Calculated properties

PbGe3Se4 (space group Cm), -1% biaxial strain in the (010) plane / HSE06 / calculated bandgap: 0.5 eV
K2ClBr (space group P4/mmm) / HSE06@PBE / calculated bandgap: 5.1 eV
NbTiSr2O6 (space group P4/mmm), -0.8% biaxial strain in the (100) plane / WC / calculated bandgap: 0.0 eV
AlB2-type tantalum diboride (space group P6/mmm) / LDA / volume: 9 Å³/atom [lab value: volume 8.90 Å³/atom (diffraction)]
Fe2Ca3O6 (space group I4/mmm) / LDA / volume: 11 Å³/atom
Ge4Te3S, nanosheet, +0.8% biaxial strain in its plane / PBE0@PBE / ionization potential (IP): 4.9 eV
LuGe2 (space group Cmmm), -1% biaxial strain in the (100) plane / r2SCAN / volume: 20 Å³/atom
SnSiO4 (space group Cmmm), +1.5% biaxial strain in the (010) plane / GW (G0W0 from LDA) / calculated bandgap: 3.8 eV
ZrHfSi2O8 (space group C222), -0.5% uniaxial strain along [100] / PBE / strain energy: 0.161 meV atom⁻¹ / σ (uniaxial, tension positive): -0.892 GPa
Ga3In2N5 (space group C2) / HSE06@PBE / calculated bandgap: 1.7 eV [lab value: Ga3In2N5 (alloy, P63mc): band gap 2.05 eV (film, optical transmission)]
PbGe3S4 (space group Cm) / PBE (remark: doubtful: it includes the strain energy of another functional's geometry) / enthalpy of formation: -0.3 eV per atom
chalcopyrite copper gallium selenide, +3% biaxial strain in the (001) plane / PET-OMAD-S+D3(BJ) (machine-learned potential) (remark: without LO-TO splitting) / highest optical phonon frequency at Γ: 245 1/cm [lab value: unstrained CuGaSe2 (chalcopyrite, I-42d): highest zone-centre phonon 273 cm⁻¹ (single crystal, E mode, Raman)]